Simulation summary

Calculations on YNbN2 [R-3m] with PBEsol (remark: without LO-TO splitting) yield a highest zone-center phonon of 540 cm⁻¹.
Calculations on BaCu$_3$O$_4$ [#65] (biaxially strained by +3% in the (010) plane) with PBEsol (remark: without LO-TO splitting) yield a highest zone-center phonon of 519 cm⁻¹.
With PET-MAD-S 1.6 (machine-learned potential), we obtain for In3P2Sb [Imm2] (remark: without LO-TO splitting) a highest zone-center phonon of 319 cm⁻¹. Experimentally, In3P2Sb (alloy, F-43m) has a highest zone-centre phonon of 295 cm⁻¹ (film, room-temperature Raman scattering).
With r2SCAN, we obtain for BaSrCuAs2 [Cmc21] (+1.5% shear strain between [001] and [010]) (remark: doubtful: it relaxed to a cell whose proportions differ from the given one's by over 8%; without LO-TO splitting) a highest zone-center phonon of 221 cm⁻¹.